ScPtSi2 in Cmcm
functional: r²SCAN
DOS at EF with SOC: 0.34 per eV per atom
E_coh (SOC): 5.51 eV per atom

titanium cobalt hydride TiCo3H in Pm-3m
functional: r²SCAN
dNN(Co–H): 1.81 Å
dNN(Ti–Co): 2.55 Å

Ti3Nb3Sn2 intermetallic in R32
functional: r²SCAN
average QTAIM atomic volume of Ti: 12.3 Å3
average QTAIM atomic volume of Nb: 19.7 Å3
average QTAIM atomic volume of Sn: 25.2 Å3

Li6MgBr2Cl6 in Fm-3m
functional: r2SCAN+SOC
spin splitting of the valence band: 0.00 meV
valence-band spin-splitting coefficient α: 0.00 eV Å
spin splitting of the conduction band: 0.00 meV
coefficient α of the linear-in-k spin splitting in the conduction band: 0.00 eV Å

YCo4Al8 intermetallic in I4/mmm
functional: r²SCAN
ħω_p: 3.25 eV
root-mean-square Fermi velocity: 4.15 ×10⁵ m/s
bulk resistivity × electron mean free path: 23.8 ×10⁻¹⁶ Ω m²
smallest intraband plasma frequency: 2.61 eV
maximum plasma frequency: 3.52 eV
resistivity × MFP along the best axis: 20.6 ×10⁻¹⁶ Ω m²

CaAg6Ga2 in P4/mmm
functional: r²SCAN
L* value: 90
colour parameter a*: -1
b* coordinate in CIELAB colour space: 6
CIELAB chroma C*: 6

sodium thallium neptunium bromide NaTl2NpBr6 in P21/c, 237Np Mössbauer spectroscopy
functional: r²SCAN
δ(Np) relative to NpAl2: 29 mm/s

MgB3O3(OH)5·5H2O in P-1
functional: HSE06
calculated minimum direct band gap: 7.24 eV
calculated Eg (with SOC): 7.10 eV

Ba7Tl3O2 in Cmmm
functional: r²SCAN
volume per atom: 33 Å^3/atom

calcium aluminum neptunium oxide CaAlNpO6 in P-31c
functional: HSE06
calculated electronic band gap: 2.9 eV

SrAg2Sn2 in C2/m
functional: r²SCAN
ε2^inter(3 eV): 11
ε2^inter(5 eV): 5.5

C16H13NO2 in P-1
functional: r2SCAN+rVV10
volume per atom: 9 Å^3/atom
experimental value: volume = 8.84 Å³/atom (150 K, diffraction)

lanthanum ruthenium gallium carbide LaRu2GaC in Cmcm
functional: r²SCAN
La 5d orbital occupancy per atom: 2.0
La 4f orbital occupancy per atom: 0.2
normalized first moment of the occupied La 4f projected density of states about EF: -2.08 eV
Ru 4d orbital occupancy per atom: 7.2
normalized first moment of the occupied Ru 4d projected density of states about EF: -2.59 eV
Ga 4s orbital occupancy per atom: 1.1

strontium platinum phosphide Sr4Pt3P in Pmm2
functional: r²SCAN
shear modulus μ: 25.9 GPa
modulus of elasticity: 66.4 GPa
ν: 0.28
density ρ: 7.48 g cm⁻³
bulk modulus −V(∂P/∂V): 50.4 GPa
universal elastic anisotropy index: 0.26

silver vanadium selenide Ag2VSe4 in P-42m
functional: r2SCAN+rVV10
ħω_p: 2.21 eV
root-mean-square Fermi velocity: 3.16 ×10⁵ m/s
bulk resistivity × electron mean free path: 33.1 ×10⁻¹⁶ Ω m²
smallest intraband plasma frequency: 2.08 eV
maximum plasma frequency: 2.27 eV
resistivity × MFP along the best axis: 32.1 ×10⁻¹⁶ Ω m²

MgIn2Sn3 intermetallic in Cmmm
functional: r²SCAN
energy width ΔE of the hyperbolic window: 0.00 eV
interband ε2 averaged over 800–2500 nm: 56

CaMg5In6 in Immm
functional: r²SCAN
ε2^inter(3 eV): 8.6
ε2^inter(5 eV): 2.0

CaPtF5 in C2/c
functional: r²SCAN
average QTAIM atomic volume of Ca: 12.2 Å3
average QTAIM atomic volume of Pt: 15.2 Å3
average QTAIM atomic volume of F: 16.1 Å3

calcium platinum aluminum germanide Ca2Pt3AlGe4 in P-4m2
functional: r²SCAN
Ge 4p orbital occupancy per atom: 3.1
normalized first moment of the occupied Ge 4p projected density of states about EF: -3.72 eV

calcium magnesium niobium oxide CaMg30NbO32 in P4/mmm
functional: r2SCAN shifted to the HSE06 gap
refractive index n (λ → ∞): 1.75
high-frequency dielectric constant: 3.05
refractive index at 589 nm: 1.77
zero-frequency electronic birefringence Δn(0): 0.025
589 nm birefringence: 0.034
optical absorption edge at 1 μm⁻¹ (direct transitions only): 3.10 eV

BaCuAl2 intermetallic in R-3m
functional: r²SCAN
reflectivity at 450 nm: 39 %
reflectivity at 550 nm: 43 %
reflectivity at 633 nm: 42 %
reflectivity at 650 nm: 42 %

RhSe4 in P21/c
functional: r2SCAN+rVV10
incompressibility: 39 GPa

VMn3Ru4 intermetallic in Pmmm
functional: r²SCAN
average net Bader charge per V atom: 1.18 e
average net Bader charge per Mn atom: 0.69 e
average net Bader charge per Ru atom: -0.81 e

Ti3Fe8Pt intermetallic in P3m1
functional: r²SCAN
NN Fe–Fe separation: 2.37 Å
dNN(Ti–Fe): 2.73 Å
dNN(Fe–Pt): 2.76 Å